DFT results

formula, space group, system, method, result, experiment
MgZn4S3Se2, R3m, -, vdW-DF-cx, elastic tensor component C13 37.50 GPa; elastic tensor component C33 110.5 GPa; elastic tensor component C44 17.49 GPa; ν_VRH 0.334; longitudinal acoustic velocity (polycrystalline average) 4.804 km/s; transverse wave speed c_T in a polycrystalline solid 2.401 km/s, -
InAlS3, R32, -, PBE, elastic tensor component C13 49.28 GPa; elastic tensor component C33 135.3 GPa; elastic tensor component C44 28.32 GPa; ν_VRH 0.321; longitudinal acoustic velocity (polycrystalline average) 5.704 km/s; transverse wave speed c_T in a polycrystalline solid 2.926 km/s, -
PbHgTe2, R-3m, -, PBE, elastic tensor component C13 33.05 GPa; elastic tensor component C33 57.62 GPa; elastic tensor component C44 12.12 GPa; ν_VRH 0.373; longitudinal acoustic velocity (polycrystalline average) 2.588 km/s; transverse wave speed c_T in a polycrystalline solid 1.165 km/s, -
Li4AsH, I4_1/a, -, WC, elastic tensor component C13 17.17 GPa; elastic tensor component C33 70.93 GPa; elastic tensor component C44 20.63 GPa; ν_VRH 0.320; longitudinal acoustic velocity (polycrystalline average) 4.862 km/s; transverse wave speed c_T in a polycrystalline solid 2.501 km/s, -
ZrSSe, P3m1, -, rev-vdW-DF2, elastic tensor component C13 8.79 GPa; elastic tensor component C33 40.05 GPa; elastic tensor component C44 11.58 GPa; ν_VRH 0.217, -
AlB2-type tantalum diboride, P6/mmm, -, PBEsol, elastic tensor component C13 209.2 GPa; elastic tensor component C33 487.1 GPa; elastic tensor component C44 232.3 GPa; ν_VRH 0.224; longitudinal acoustic velocity (polycrystalline average) 6.999 km/s; transverse wave speed c_T in a polycrystalline solid 4.174 km/s, -
Mg2Zn3S4Se, R3m, -, PBEsol, elastic tensor component C13 42.84 GPa; elastic tensor component C33 113.5 GPa; elastic tensor component C44 20.19 GPa; ν_VRH 0.334; longitudinal acoustic velocity (polycrystalline average) 5.278 km/s; transverse wave speed c_T in a polycrystalline solid 2.633 km/s, -
AlNi, P4/mmm, in the unit cell of AlCu, r2SCAN, elastic tensor component C13 97.31 GPa; elastic tensor component C33 114.8 GPa; elastic tensor component C44 93.53 GPa; maximum spin magnetic moment on a single atom 0.000 μB; ν_VRH 0.285; longitudinal acoustic velocity (polycrystalline average) 5.790 km/s, "unstrained AlNi (Pm-3m): Poisson's ratio = 0.313 (polycrystal, 295 K)"
Cd2HfSnO6, R3, -, PBE, elastic tensor component C13 108.1 GPa; elastic tensor component C33 199.3 GPa; elastic tensor component C44 74.54 GPa; ν_VRH 0.303; longitudinal acoustic velocity (polycrystalline average) 5.702 km/s; transverse wave speed c_T in a polycrystalline solid 3.031 km/s, -
Al2PAs, R3m, on the lattice of Ga2PAs, PBEsol, elastic tensor component C13 46.87 GPa; elastic tensor component C33 159.1 GPa; elastic tensor component C44 37.38 GPa; ν_VRH 0.284; longitudinal acoustic velocity (polycrystalline average) 6.735 km/s; transverse wave speed c_T in a polycrystalline solid 3.700 km/s, -
BaCaO2, P-6m2, -, PBE, elastic tensor component C13 23.54 GPa; elastic tensor component C33 216.5 GPa; elastic tensor component C44 11.99 GPa, -
In2AlP2As, P3m1, -, PBE, elastic tensor component C13 32.29 GPa; elastic tensor component C33 122.2 GPa; elastic tensor component C44 29.51 GPa, -